First-principles data

Formula; Space group; Case; measured; Theory; Remark; Result
LiTi3O6; Cm; -; -; MS-B86bl; doubtful: it includes the strain energy of another functional's geometry; formation energy -2.8 eV/atom
Sc8AsP5S2; Immm; -; -; HSEsol; -; calculated band gap 0.0 eV
Nd2ScNO3; I4mm; -; -; HSE12s; -; calculated band gap 2.6 eV
Ga7P4As3; R3m; -; -; GFN1-xTB (tight binding); -; "shear modulus (Hill average) 34.93 GPa; Young's modulus (Hill average) 88.54 GPa; elastic constant C11 115.9 GPa; elastic constant C12 40.62 GPa; elastic constant C13 33.58 GPa; elastic constant C33 123.5 GPa"
AuRhO2; R-3m; -; -; SCAN0; doubtful; calculated smallest direct gap 3.476 eV
GaNbO4; C2/m; +1.5% uniaxial strain along [100]; -; GGA-PBEsol; -; calculated smallest direct gap 3.832 eV
YCu3B2; P6/mmm; -; -; r²SCAN; -; "density 6.979 g/cm³; mean distance to the nearest neighbour 2.303 Å; lattice constant a 5.050 Å; lattice constant c 3.244 Å; mean distance from the Cu site to its 4 nearest neighbours 2.181 Å"
Ca2ScRuO6; C2/m; -; -; GGA-PBEsol; -; volume 12 Å³/atom
CrMo2SiN2; P4mm; -; -; GGA-PBEsol; -; formation energy -0.4 eV/atom
H4FeO2Br2; C2/m; -; -; r²SCAN; -; volume 14 Å³/atom
RuFe2ZnC; P4/mmm; +3.6% uniaxial strain along [001]; -; mBEEF; -; volume 12 Å³/atom
C6F4I2; P21/c; at 1.5 GPa; C6F4I2 (P21/c) at ambient pressure: volume = 17.39 Å³/atom (180 K, diffraction); r²SCAN+D3(BJ); -; volume 16 Å³/atom
MnFe2Al; P4/mmm; -; -; GGA-PBEsol; -; "density of states within about 0.2 eV of the Fermi level 0.858 states/eV per atom; mean Fermi velocity 2.823 10⁵ m/s; spin polarisation near the Fermi level 10.52 %; elastic constant C11 198.1 GPa; elastic constant C12 200.0 GPa; elastic constant C13 155.0 GPa"
Ga2Sn4BiAs; Aem2; -; -; r²SCAN; -; "lattice constant a 8.955 Å; lattice constant b 8.903 Å; lattice constant c 12.64 Å; density 5.921 g/cm³; mean distance to the nearest neighbour 2.691 Å; shortest distance from Ga to its first shell of neighbours 2.626 Å"
TiAg2Al5; I4/mmm; -; -; GGA-PBEsol; without LO-TO splitting; highest zone-center phonon frequency 329 cm-1
BClBrI; P21/m; -; -; HSE06+D3; -; calculated smallest direct gap 4.706 eV